bare Co(0001) slab, butanethiol adsorbed, 0.84 nm² supercell, gas pressure 10 Pa
functional: transition-state theory on rev-vdW-DF2//r2SCAN+rVV10
remark: this method missed its lab check on desorption
log10 of the equilibrium fractional coverage by the intact molecule, ignoring reactions (250 °C): -0.9

gaseous WOCl4(NH3)
functional: PBE0-D3(BJ)
dipole moment: 4.57 D
HOMO energy: -8.60 eV
computed HOMO-LUMO gap: 4.15 eV
zero-point energy: 125.0 kJ/mol
standard entropy at 298 K: 450 J/(mol K)
harmonic wavenumber of the strongest infrared band: 364 cm-1

amorphous SiO2 of low density, one Cl2 molecule, at one cell's bottleneck, in a ring of 8 Si and 8 O atoms, centred 2.86 Å from the nearest atom of the undisturbed glass, closest contact Cl to O 2.93 Å
functional: r2SCAN+rVV10
remark: not checked against measurements; the glass is a bond-switching model
barrier to permeation (highest point of the easiest path through the glass, relative to the free gas): -0.18 eV
barrier to diffusion (highest point of the easiest path through the glass, relative to the lowest site): 0.36 eV
zero-point correction to the barrier to permeation: 0.02 eV

the aqueous cleavage of the Si-O bond of Si(OH)3-OPO(OH)2 (a cluster model of phosphosilicate glass) by acid hydrolysis with H3O⁺, 3 further explicit waters, etchant at 1 mol/L, associative path
functional: PBE0-D3(BJ)/SMD//B3LYP-D4
remark: this method missed its lab check; probably too high, as the hydronium must stay beside the bond
Gibbs energy barrier at 25 °C (largest rise from the reactants or any minimum reached first): 52.8 kJ/mol
log10 of the Eyring rate per bond in s⁻¹ (25 °C, 1 mol/L of etchant): 3.5

Co(NO) adsorbate on the Al/Co-terminated CoAl(110) facet
functional: rev-vdW-DF2
net Bader charge on the adsorbate: -0.42 e
work function change on adsorption (one adsorbate per 0.91 nm²): 0.15 eV
highest harmonic wavenumber of the adsorbate: 1801 cm-1

wurtzite GaN in No. 186, native nitrogen interstitial (N_i), charge +1, spin 1, about Cs symmetry, nucleus: Ga with 4 N at 1.90 to 1.96 Å, 1.96 Å from the atom with the most spin, mean of 3 alike
functional: PBEsol on HSE06 geometries
remark: the isotropic part lacks core polarization
isotropic ⁶⁹Ga hyperfine coupling a: 61.3 MHz
axial ⁶⁹Ga hyperfine coupling b (A∥ = a + 2b): 11.6 MHz

MoO(OH)Cl2 adsorbate on Mo(111)
functional: rev-vdW-DF2
remark: this method missed its lab check; some starts fell apart, so it may be short-lived
formation energy (against Mo(s), HCl(g), H2O(g) and H2(g)): -6.69 eV

F_O in amorphous In-Ga-Zn-O (In:Ga:Zn = 2:1:2), parent site O, CN = 4: Zn (2.01 Å), In (2.08, 2.19, 2.24 Å)
functional: DD-PBE0
remark: a learned potential made the glass; not checked against measurements; one site in one model
reaction energy of filling the O vacancy (negative if favourable) (from ½F2, charge 0 when empty and +1 when filled, Fermi level at the conduction band minimum): -3.70 eV
reaction energy of filling the O vacancy (negative if favourable) (from ½F2, charge +2 when empty and +1 when filled, Fermi level at the conduction band minimum): -5.73 eV

amorphous WO3 with an OH density of 4.1 nm⁻², as a model of native W oxide, reaction Hacac → acac* + H* (by O-H scission; Hacac = acetylacetone (enol)), 1.46 nm² supercell, gas pressure 10 Pa
functional: transition-state theory on optB88-vdW//r2SCAN+rVV10
remark: r2SCAN+rVV10 missed its lab check on sticking probabilities; from a constrained structure, not a true saddle; one patch of a glass that a learned potential made; with estimated vibrations
Arrhenius activation energy of the reaction from the adsorbed state (250 °C): 0.65 eV
log10 of the rate constant of the reaction from the adsorbed state in s⁻¹ (250 °C): 6.7
log10 of the reverse rate constant in s⁻¹ (250 °C): 5.0
log10 of the forward rate per site in s⁻¹, ignoring the reverse reaction (250 °C): 2.3

zinc blende InP in No. 216, gallium on the phosphorus site (Ga_P), total spin moment of 1 μB in the -1 charge state and 0 μB in the -2 charge state
functional: HISS
remark: this method missed its lab check
transition level above valence band (-1/-2): 1.27 eV
transition level below conduction band (-1/-2): 0.46 eV

monoclinic HfO2, cobalt on the hafnium site (Co_Hf), charge +1, spin 1, about C1 symmetry, nucleus: O with 1 Co at 1.83 Å and 2 Hf at 2.11 to 2.16 Å, 1.83 Å from the atom with the most spin
functional: HSE06 hybrid DFT
remark: a lower, rearranged state exists; the ground state is unsure
isotropic ¹⁷O hyperfine coupling a: -5.56 MHz
axial ¹⁷O hyperfine coupling b (A∥ = a + 2b): -8.04 MHz
quadrupole coupling eQVzz/h of ¹⁷O: -6.92 MHz
field-gradient asymmetry η: 0.38
net spin on the atom (in its Voronoi cell): 0.025 electrons
net s spin on the atom (in its PAW sphere): 0.001 electrons

Ca1 Li2 in No. 227
functional: r2SCAN meta-GGA
lattice constant a: 8.812 Å
experiment: a = 8.856 Å (diffraction)